Ag3In (I4/mmm), +1.6% uniaxial strain along [001] | PBEsol | mean atomic volume 17.8 Å³ per atom; vs experimental value: unstrained Ag3In (Pm-3m): volume = 17.79 Å³/atom (diffraction)
PdAu2InBi (#156) | r2SCAN+rVV10 | mean atomic volume 24.0 Å³ per atom
HfNbMnFe (#216) | HSE06 | mean atomic volume 14.6 Å³ per atom
HfTa3C2 (C2/m) | PET-MAD-S 1.6 (machine-learned potential) (remark: without LO-TO splitting) | highest optical phonon frequency at Γ 664 cm-1
Rb2CdSi (#63) | r2SCAN | formation energy per atom -0.07 eV/atom
CuInTe2 (I-42d), +1% biaxial strain in the (001) plane | r2SCAN | mean atomic volume 30.6 Å³ per atom; vs experimental value: unstrained CuInTe2 (I-42d): volume = 29.33 Å³/atom (diffraction)
C10H8N2 (#14), at 4.5 GPa | HSE06+D3 | mean atomic volume 8.4 Å³ per atom; vs experimental value: C10H8N2 (P21/c) at ambient pressure: volume = 10.67 Å³/atom (100 K, diffraction)
Ca2BiTlS5 (Cmc21), at 6 GPa | PBE0-1/3 | computed E_gap 2.44 eV
CuHgAlSe3 (#8) | SG4 | Hill shear modulus 21.24 GPa | VRH-averaged elastic modulus E 57.36 GPa | Hill-averaged Poisson ratio 0.350 | longitudinal wave speed cL in a polycrystal 3.853 km/s | speed of sound (shear waves, polycrystal) 1.850 km/s | ΘD (elastic) 216.1 K
W2Se (#12) | PBEsol | crystallographic density Dx 14.06 g/cc | mean nearest-neighbor separation 2.612 Å | lattice parameter along the a axis 13.00 Å | lattice parameter b 3.197 Å | lattice parameter c 10.15 Å | interaxial angle β in the conventional cell 90.93 degrees
titanium diboride (#191), cell parameters taken from CrB2 | PBEsol+DMFT | largest lasting magnetic moment of any d shell in the paramagnetic regime 0.055 μB | largest instantaneous d-shell magnetic moment 1.564 μB | mass enhancement m*/m 1.075
methane (#217) | HSE06+BSE | median optical transition energy 9.729 eV